r²SCAN predicts that PaBO4 [I41/amd] has a V/N of 10.9 Å³/atom.
r²SCAN+rVV10 predicts that tetragonal Cd$_{4}$OTe$_{3}$ [I$\bar{4}$2m, No. 121] has a V/N of 28.7 Å³/atom.
r²SCAN gives MgZn3Pt2O8 [Cmm2] a V/N of 11.1 Å³/atom.
r²SCAN gives orthorhombic Li$_{17}$MnN$_{6}$ [Pmmm, No. 47] a V/N of 11.0 Å³/atom.
Measurements on FLi (Fm-3m) find a volume of 8.17 Å³/atom (diffraction). r²SCAN predicts that FLi has a V/N of 7.9 Å³/atom.
r²SCAN gives rhombohedral O$_{6}$Pb$_{5}$ [R3c, No. 161] a V/N of 17.8 Å³/atom.
GGA-PBEsol gives trigonal ReSc$_{17}$Zr$_{18}$ [P312, No. 149] a V/N of 22.4 Å³/atom.
As measured, Al4CO4 (Cmc21) has a volume of 12.46 Å³/atom (diffraction). r²SCAN+rVV10 predicts that orthorhombic Al$_{4}$CO$_{4}$ [Cmc2$_{1}$, No. 36] has a V/N of 12.3 Å³/atom.
r²SCAN+rVV10 gives monoclinic ordered ZnGa$_{2}$Se$_{2.5}$S$_{1.5}$ [P2$_{1}$, No. 4] a V/N of 22.4 Å³/atom.
r²SCAN gives tetragonal Ag$_{2}$MgPt$_{5}$ [P4/mmm, No. 123] a V/N of 15.7 Å³/atom.
r²SCAN+rVV10 predicts that tetragonal Hg$_{2}$S$_{4}$Sn [I$\bar{4}$, No. 82] has a V/N of 25.0 Å³/atom.
r²SCAN+rVV10 gives triclinic Mo$_{3}$S$_{4}$Sr [P$\bar{1}$, No. 2] a V/N of 20.1 Å³/atom.
r²SCAN gives orthorhombic LaMo$_{2}$N$_{9}$W$_{4}$ [Amm2, No. 38] a V/N of 12.1 Å³/atom.
r²SCAN+rVV10 gives Zn2Sn2SbP3 [C2] a V/N of 24.3 Å³/atom.
vdW-DF-cx predicts that triclinic I$_{4}$Sc [P$\bar{1}$, No. 2] has a V/N of 42.0 Å³/atom.
r²SCAN predicts that monoclinic BaCl$_{2}$Ga$_{2}$Ge$_{2}$Mg$_{3}$O$_{10}$ [C2, No. 5] has a V/N of 13.7 Å³/atom.
r²SCAN predicts that rhombohedral Al$_{10}$Na$_{2}$NiO$_{17}$ [R3m, No. 160] has a V/N of 10.2 Å³/atom.
r²SCAN predicts that orthorhombic ordered Cu$_{2}$Te$_{0.5}$Se$_{2.5}$ [Pmmn, No. 59] has a V/N of 21.0 Å³/atom.
r²SCAN predicts that tetragonal Fe$_{17}$MgZn$_{8}$ [P4/m, No. 83] has a V/N of 12.6 Å³/atom.
r²SCAN predicts that orthorhombic Au$_{2}$IrPd$_{6}$Zn$_{9}$ [Cmmm, No. 65] has a V/N of 14.2 Å³/atom.
HSEsol gives trigonal Ca$_{6}$Sb$_{14}$Zn$_{15}$ [P3, No. 143] (NM calculation) a V/N of 24.8 Å³/atom.
r²SCAN+rVV10 gives monoclinic AlRh$_{2}$S$_{4}$ [C2/m, No. 12] a V/N of 16.3 Å³/atom.
r²SCAN gives hexagonal CuGaO$_{5}$Sc$_{2}$ [P$\bar{6}$m2, No. 187] a V/N of 11.8 Å³/atom.
GGA-PBEsol gives tetragonal CaCu$_{4}$P$_{2}$ [P4$_{2}$/mnm, No. 136] a V/N of 13.8 Å³/atom.